Formula	Space group	System	experiment	Functional	Result
Sr2Ca2AsBiO	I4mm	-3% biaxial strain in the (110) plane	-	hybrid DFT (HSE06)	calculated smallest direct gap 1.498 eV; 50th-percentile optical transition energy 4.612 eV
Cd1 S6 Zn5	R3	under uniaxial strain of +4.5% in the [11-20] direction	-	WC	calculated smallest direct gap 1.800 eV
Bi1 In5 S2 Te7	Cm	-	-	HISS	calculated smallest direct gap 0.927 eV
S4 Se4 Sn3 Ti1	Pm	under uniaxial strain of +1.5% in the [010] direction	-	hybrid DFT (HSE06)	calculated smallest direct gap 0.956 eV
C4 Co1 Cs1 O4	I-4	-1.5% biaxial (001) strain at constant perpendicular cell length	-	DFT (PBEsol)	calculated smallest direct gap 3.981 eV
Br4 Cl2 Ge3	P-3m1	+3.6% biaxial strain parallel to (0001)	-	B3PW91	calculated smallest direct gap 3.549 eV
FrAgSnCl2F4	C2	+1.6% biaxial strain in the (001) plane	-	DFT (PBEsol)	calculated smallest direct gap 2.391 eV
titania (TiO2)	Fd-3m	-	TiO2 (anatase, I41/amd): smallest direct gap = 3.98 eV (experiment quoted from earlier work)	AM05	calculated smallest direct gap 3.338 eV
C10H8I2N2Pt	C2/c	-	-	HISS+SOC	calculated smallest direct gap 2.656 eV
ordered CdS0.25Te0.75	P3m1	-	-	CAM-B3LYP	calculated smallest direct gap 3.544 eV
As2 Cu1 Rb5	R-3m	-	-	DFT-LDA	calculated smallest direct gap 0.472 eV
Bi1 Ga1 S1	C2/m	-	-	r2SCAN+rVV10	calculated smallest direct gap 0.319 eV
chalcopyrite silver aluminum disulfide	-	-	band gap = 3.13 eV (chalcopyrite)	GW (G0W0 from PBEsol)	calculated smallest direct gap 3.024 eV
Cl6 Cu1 In1 Ti1	P312	-	-	hybrid DFT (HSE06)	calculated smallest direct gap 1.553 eV
ordered Ga0.5Al0.5Se0.75S0.25	P3m1	under 1 GPa	-	GLLB-SC	calculated smallest direct gap 2.430 eV
Ag1 As1 Ca1	P63mc	-	-	hybrid DFT (HSE06)	calculated smallest direct gap 0.764 eV